Within DFT-PBE, Rb2KCrF6 in Fm-3m is found to have a formation energy of -2.82 eV/atom.
Within PBE+D3(BJ), WMoAs2I2 in Pm is found to have a formation energy of 0.00 eV/atom.
AuGaPAs in R3m was studied in PET-OMAD-S (machine-learned potential), where its formation energy equals -0.04 eV/atom.
Within DFT (LDA), a sheet of monoclinic CdGeI₄ in Pm, no. 6 (1 layer) (remark: doubtful: it includes the strain energy of another functional's geometry) is found to have a formation energy of -0.72 eV/atom.
monoclinic NaSbTeSe in P2/m, no. 10 was studied in DFT (r2SCAN), where its formation energy equals -0.61 eV/atom.
orthorhombic CoNiAs₂ in Pmma, no. 51 was studied in DFT (LDA), where its formation energy equals -0.30 eV/atom.
monoclinic BiSbSTe₂ in Cm, no. 8 was studied in PET-OMAD-S (machine-learned potential), where its formation energy equals -0.22 eV/atom.
tetragonal CsRbFCl in P4mm, no. 99 was studied in DFT (LDA), where its formation energy equals -2.43 eV/atom.
Within DFT-PBE, MgZnO2 in P3m1 (remark: doubtful: it includes the strain energy of another functional's geometry) is found to have a formation energy of -2.08 eV/atom.
Within r2SCAN+rVV10, a sheet of rhombohedral GeSb₂Te₄ in R3m, no. 160 (1 layer) (remark: doubtful: it includes the strain energy of another functional's geometry) is found to have a formation energy of -0.05 eV/atom.
Within r2SCAN+D3(BJ), α-BeCl2 in Ibam is found to have a formation energy of -1.65 eV/atom. When BeCl2 (Ibam) is measured, the formation enthalpy is -490.8 kJ/mol (orthorhombic, 298 K).
Sc3Ga2N5 in C2/m was studied in DFT-PBE, where its formation energy equals -1.08 eV/atom.
Within PET-OMAD-S (machine-learned potential), orthorhombic InAlGaAs₃ in C222₁, no. 20 is found to have a formation energy of -0.30 eV/atom.
tetragonal LaNdB₈C₄ in I4/mmm, no. 139 was studied in DFT (LDA) (remark: not the ground state), where its formation energy equals -0.01 eV/atom.
hexagonal Hf₂Ti₂AlN₃ in P6₃/mmc, no. 194 was studied in DFT-PBE, where its formation energy equals -1.46 eV/atom.
Within rSCAN, monoclinic InGa₅P₃As₃ in Cm, no. 8 (remark: doubtful: it includes the strain energy of another functional's geometry) is found to have a formation energy of -0.45 eV/atom.
Within optB86b-vdW, a sheet of r-BN in R3m, no. 160 (1 layer) (remark: doubtful: it includes the strain energy of another functional's geometry) is found to have a formation energy of -1.30 eV/atom.
A sheet of trigonal HfSSe in P3m1, no. 156 (1 layer) was studied in DFT (r2SCAN) (remark: doubtful: it includes the strain energy of another functional's geometry), where its formation energy equals -1.68 eV/atom.
Within DFT-PBE, cubic ordered Mg₀.₂₅Zn₀.₇₅Se in Pm3̄m, no. 221 is found to have a formation energy of -0.60 eV/atom.
A sheet of rhombohedral InTe in R3m, no. 160 (1 layer) was studied in PBE+D3(BJ), where its formation energy equals -0.20 eV/atom.
lautite (CuAsS) was studied in DFT (LDA) (remark: doubtful: it includes the strain energy of another functional's geometry), where its formation energy equals -0.18 eV/atom. Experimentally, it has a formation enthalpy of -64.11 kJ/mol, or -0.2215 eV/atom (298 K, EMF with Cu+ solid electrolyte).
Within MACE-MPA-0 (machine-learned potential), TaNbP2 in Cm is found to have a formation energy of -0.92 eV/atom.
Within DFT-PBE, tetragonal YSc₂In₂N₅ in I4mm, no. 107 is found to have a formation energy of -0.93 eV/atom.
Within DFT (LDA), orthorhombic KPbP in Imma, no. 74 is found to have a formation energy of -0.16 eV/atom.